First-principles data

Within r2SCAN meta-GGA, tetragonal Ga2 O6 Sr1 Ti1 (P4/mmm) is found to have a hole effective mass (harmonic mean over directions) of 0.958 m0.
Within GGA-PBE, GaVO4 (Pmc21) is found to have a maximum first-shell O–neighbour separation r_max of 1.994 Å.
Within GGA-PBE, tetragonal Mn2 O5 Sr2 (P4/mmm) (magnetic ordering: ferromagnetic) is found to have a total magnetic moment per atom of 0.80 μB per atom.
Within SevenNet-l3i5 (machine-learned potential), MgHgTe2 (R3m) is found to have a mean atomic volume of 36.0 Å^3/atom.
rhombohedral Li2 Mo1 O6 Sn1 (R3) was studied in r2SCAN meta-GGA (remark: doubtful: it includes the strain energy of another functional's geometry), where its heat of formation equals -2.03 eV per atom.
Within GGA-PBE, monoclinic Hf1 Nb5 (P2/m) is found to have a calculated bandgap energy of 0.00 eV.
Within GGA-PBEsol, monoclinic In1 N2 Y1 (C2/m) (uniaxially strained by -2% along [100]) is found to have a maximum first-shell Y–neighbour separation r_max of 2.476 Å and an average transverse strain of 0.497 %.
Within GGA-PBEsol, orthorhombic ordered In0.5Al0.5Sb (Pmn21) is found to have a mean atomic volume of 31.8 Å^3/atom.
Within GGA-PBEsol, hexagonal Au1 Cu1 Sn2 (P-6m2) (uniaxially strained by -3% along [1-100]) is found to have a mean atomic volume of 20.2 Å^3/atom.
Within LDA (VWN), marcasite-type CrSb2 (remark: not the ground state) is found to have a total magnetic moment per atom of 0.67 μB per atom. In the lab, CrSb2 (I4/mcm) shows a saturation moment per atom of 0.4 μB (saturation moment).
Within GGA-PBEsol, trigonal Ag3 Al3 Cu4 (P3m1) (ε_biax = +4.5% in the (0001) plane, all other strains zero) is found to have a density of states within about 0.2 eV of the Fermi energy of 0.273 states/eV per atom and a mean in-plane normal stress in the tension-positive convention of 8.986 GPa.
Within r²SCAN+rVV10, cubic Cu1 Ni1 Pd1 Zn1 (F-43m) (remark: doubtful) is found to have a density of states within about 0.2 eV of the Fermi energy of 0.217 states/eV per atom.